{"formula": "CuPtF4", "sg": "Immm", "case": "-1.5% [100] uniaxial strain", "xc": "DFT-r2SCAN", "lattice parameter along the a axis [angstrom]": 2.866, "b [angstrom]": 7.057, "cell parameter along the c axis [angstrom]": 7.755, "crystallographic density Dx [g cm⁻³]": 7.085, "average nearest-neighbor distance ⟨dNN⟩ [angstrom]": 1.943, "min. Pt–1NN distance [angstrom]": 1.976}
{"formula": "Pb4Sb6S13", "sg": "P1", "observed": "Pb4Sb6S13 (robinsonite, P-1): density = 5.74 g/cm³ (calculated from X-ray cell)", "xc": "r2SCAN+rVV10", "lattice parameter along the a axis [angstrom]": 4.019, "b [angstrom]": 16.46, "cell parameter along the c axis [angstrom]": 17.43, "crystallographic density Dx [g cm⁻³]": 5.750, "average nearest-neighbor distance ⟨dNN⟩ [angstrom]": 2.559, "min. Sb–1NN distance [angstrom]": 2.426}
{"formula": "Ca2Au2Ga3Al", "sg": "Cm", "case": "+3.6% uniaxial strain along [100]", "xc": "DFT-r2SCAN", "lattice parameter along the a axis [angstrom]": 10.70, "b [angstrom]": 4.425, "cell parameter along the c axis [angstrom]": 6.784, "crystallographic density Dx [g cm⁻³]": 7.344, "average nearest-neighbor distance ⟨dNN⟩ [angstrom]": 2.738, "min. Al–1NN distance [angstrom]": 2.628}
{"formula": "Ga3In4P3As4", "sg": "R3m", "case": "at 4.5 gigapascals", "xc": "DFT-HSE06", "lattice parameter along the a axis [angstrom]": 4.042, "cell parameter along the c axis [angstrom]": 69.68, "crystallographic density Dx [g cm⁻³]": 5.363, "average nearest-neighbor distance ⟨dNN⟩ [angstrom]": 2.437, "min. As–1NN distance [angstrom]": 2.404, "d_max from As to its first coordination shell [angstrom]": 2.591}
{"formula": "gallium(III) sulfide", "sg": "Cm", "case": "+1.6% [001] uniaxial strain", "xc": "DFT-r2SCAN", "remark": "doubtful", "lattice parameter along the a axis [angstrom]": 16.00}
{"formula": "C8H6Br4", "sg": "P-1", "case": "at 4 gigapascals", "observed": "C8H6Br4 (P-1): a = 4.354, b = 7.367, c = 8.714 Å (single crystal, 100 K, single-crystal X-ray diffraction, on the paper's own axes)", "xc": "HSE06+D3", "lattice parameter along the a axis [angstrom]": 4.000, "b [angstrom]": 6.973, "cell parameter along the c axis [angstrom]": 8.243, "crystallographic density Dx [g cm⁻³]": 3.174, "average nearest-neighbor distance ⟨dNN⟩ [angstrom]": 1.333, "min. C–1NN distance [angstrom]": 1.080}
{"formula": "Na2Ga2SeTe3", "sg": "Fmm2", "xc": "DFT-PBEsol", "lattice parameter along the a axis [angstrom]": 6.653, "b [angstrom]": 11.36, "cell parameter along the c axis [angstrom]": 11.21, "crystallographic density Dx [g cm⁻³]": 5.073, "average nearest-neighbor distance ⟨dNN⟩ [angstrom]": 2.742, "min. Ga–1NN distance [angstrom]": 2.448}
{"formula": "CuPt7", "sg": "Fm-3m", "observed": "a = 7.789 Å (diffraction), density = 19.958 g/cm³ (kitagohaite, Ca7Ge type, calculated from X-ray cell)", "xc": "DFT-r2SCAN", "lattice parameter along the a axis [angstrom]": 7.812, "crystallographic density Dx [g cm⁻³]": 19.91, "average nearest-neighbor distance ⟨dNN⟩ [angstrom]": 2.762, "min. Pt–1NN distance [angstrom]": 2.762, "d_max from Pt to its first coordination shell [angstrom]": 2.762}
{"formula": "LaCoH5", "sg": "Immm", "case": "at 2 GPa", "xc": "DFT-r2SCAN", "lattice parameter along the a axis [angstrom]": 3.786, "b [angstrom]": 4.790, "cell parameter along the c axis [angstrom]": 6.657, "crystallographic density Dx [g cm⁻³]": 5.581, "average nearest-neighbor distance ⟨dNN⟩ [angstrom]": 1.712, "min. H–1NN distance [angstrom]": 1.539}
{"formula": "niobium disulfide", "sg": "R3m", "observed": "NbS2 (phase not stated): density = 4.4 g/cm³", "xc": "r2SCAN+D3(BJ)", "lattice parameter along the a axis [angstrom]": 3.347, "cell parameter along the c axis [angstrom]": 35.39, "crystallographic density Dx [g cm⁻³]": 4.555, "average nearest-neighbor distance ⟨dNN⟩ [angstrom]": 2.469, "d_min(Nb–any atom) [angstrom]": 2.466}
{"formula": "Magnéli phase V9O17", "observed": "a = 5.422, b = 7.014, c = 14.525 Å (single crystal, single-crystal X-ray diffraction, on the paper's own axes)", "xc": "DFT-r2SCAN", "lattice parameter along the a axis [angstrom]": 5.413, "b [angstrom]": 6.989, "cell parameter along the c axis [angstrom]": 14.51, "crystallographic density Dx [g cm⁻³]": 4.714}
{"formula": "C54 titanium digermanide", "sg": "Fddd", "case": "+2% [100] uniaxial strain", "observed": "TiGe2 (Fddd): a = 8.618, b = 5.037, c = 8.796 Å (powder XRD, on the paper's own axes); unstrained TiGe2 (TiSi2 type, Fddd): density = 6.69 g/cm³ (X-ray)", "xc": "DFT-r2SCAN", "lattice parameter along the a axis [angstrom]": 5.146, "b [angstrom]": 8.620, "cell parameter along the c axis [angstrom]": 8.691, "crystallographic density Dx [g cm⁻³]": 6.655, "average nearest-neighbor distance ⟨dNN⟩ [angstrom]": 2.618, "min. Ge–1NN distance [angstrom]": 2.618}
{"formula": "TiNb2Mo3", "sg": "Cmmm", "case": "-0.75% biaxial strain in the (010) plane", "xc": "DFT-r2SCAN", "lattice parameter along the a axis [angstrom]": 4.487, "b [angstrom]": 13.73, "cell parameter along the c axis [angstrom]": 3.176, "crystallographic density Dx [g cm⁻³]": 8.853, "average nearest-neighbor distance ⟨dNN⟩ [angstrom]": 2.749, "min. Mo–1NN distance [angstrom]": 2.749}
{"formula": "B6NP4As", "sg": "P3m1", "case": "at 5 gigapascals", "xc": "DFT-HSE06", "lattice parameter along the a axis [angstrom]": 3.100, "cell parameter along the c axis [angstrom]": 15.39, "crystallographic density Dx [g cm⁻³]": 3.600, "average nearest-neighbor distance ⟨dNN⟩ [angstrom]": 1.858, "min. N–1NN distance [angstrom]": 1.589, "d_max from N to its first coordination shell [angstrom]": 1.589}
{"formula": "ZnHg3S2Te2", "sg": "P3m1", "case": "biaxially strained by -2.4% in the (0001) plane", "xc": "DFT-r2SCAN", "lattice parameter along the a axis [angstrom]": 4.231, "cell parameter along the c axis [angstrom]": 14.52, "crystallographic density Dx [g cm⁻³]": 7.279, "average nearest-neighbor distance ⟨dNN⟩ [angstrom]": 2.533, "min. Te–1NN distance [angstrom]": 2.622, "d_max from Te to its first coordination shell [angstrom]": 2.800}
{"formula": "In3BP3As", "sg": "Amm2", "xc": "DFT-r2SCAN", "lattice parameter along the a axis [angstrom]": 3.994, "b [angstrom]": 7.949, "cell parameter along the c axis [angstrom]": 11.35, "crystallographic density Dx [g cm⁻³]": 4.820, "average nearest-neighbor distance ⟨dNN⟩ [angstrom]": 2.310}
{"formula": "In4N2PAs", "sg": "Pmm2", "case": "at 4.5 gigapascals", "xc": "DFT-r2SCAN", "lattice parameter along the a axis [angstrom]": 3.841, "b [angstrom]": 7.698, "cell parameter along the c axis [angstrom]": 5.374, "crystallographic density Dx [g cm⁻³]": 6.199, "average nearest-neighbor distance ⟨dNN⟩ [angstrom]": 2.283, "min. N–1NN distance [angstrom]": 2.212}
{"formula": "ZnSn2O3", "sg": "P2_1/m", "xc": "r2SCAN+rVV10", "lattice parameter along the a axis [angstrom]": 6.023, "b [angstrom]": 3.967, "cell parameter along the c axis [angstrom]": 8.716, "crystallographic density Dx [g cm⁻³]": 5.627, "average nearest-neighbor distance ⟨dNN⟩ [angstrom]": 2.086, "conventional unit cell angle β [degrees]": 96.16}
{"formula": "Ag6SrAs2", "sg": "P4/mmm", "case": "at 12 gigapascals", "xc": "DFT-r2SCAN", "lattice parameter along the a axis [angstrom]": 4.067, "cell parameter along the c axis [angstrom]": 9.717, "crystallographic density Dx [g cm⁻³]": 9.140, "average nearest-neighbor distance ⟨dNN⟩ [angstrom]": 2.699, "min. As–1NN distance [angstrom]": 2.528, "d_max from As to its first coordination shell [angstrom]": 2.613}
{"formula": "CrTa11", "sg": "Cmmm", "case": "at 12 gigapascals", "xc": "DFT-r2SCAN", "lattice parameter along the a axis [angstrom]": 4.546, "b [angstrom]": 13.63, "cell parameter along the c axis [angstrom]": 6.456, "crystallographic density Dx [g cm⁻³]": 16.96, "average nearest-neighbor distance ⟨dNN⟩ [angstrom]": 2.742, "min. Cr–1NN distance [angstrom]": 2.701}
{"formula": "TlAlAu2Ti2", "sg": "P-4m2", "xc": "DFT-HSE06", "lattice parameter along the a axis [angstrom]": 4.372, "cell parameter along the c axis [angstrom]": 6.208, "crystallographic density Dx [g cm⁻³]": 10.09, "average nearest-neighbor distance ⟨dNN⟩ [angstrom]": 2.658}
{"formula": "famatinite-type Cu3AsSe4", "observed": "a = 5.57, c = 10.957 Å (tetragonal, sphalerite-like), density = 5.61 g/cm³", "xc": "DFT-r2SCAN", "lattice parameter along the a axis [angstrom]": 5.567, "cell parameter along the c axis [angstrom]": 11.05, "crystallographic density Dx [g cm⁻³]": 5.636, "average nearest-neighbor distance ⟨dNN⟩ [angstrom]": 2.393, "min. Se–1NN distance [angstrom]": 2.381, "d_max from Se to its first coordination shell [angstrom]": 2.454}
{"formula": "Pb3O4", "sg": "Pbam", "case": "at 9 GPa", "observed": "Pb3O4 (P42/mbc) at ambient pressure: density = 9070 kg/m³ (293 K)", "xc": "DFT-HSE06", "lattice parameter along the a axis [angstrom]": 6.545, "b [angstrom]": 9.557, "cell parameter along the c axis [angstrom]": 3.350, "crystallographic density Dx [g cm⁻³]": 10.87, "average nearest-neighbor distance ⟨dNN⟩ [angstrom]": 2.196, "min. Pb–1NN distance [angstrom]": 2.116}
{"formula": "Cd2K2STeSe", "sg": "Cm", "case": "biaxially strained by -0.75% in the (001) plane", "xc": "DFT-HSE06", "lattice parameter along the a axis [angstrom]": 14.61, "b [angstrom]": 4.432, "cell parameter along the c axis [angstrom]": 8.166, "crystallographic density Dx [g cm⁻³]": 4.018, "average nearest-neighbor distance ⟨dNN⟩ [angstrom]": 2.759, "min. Se–1NN distance [angstrom]": 2.707}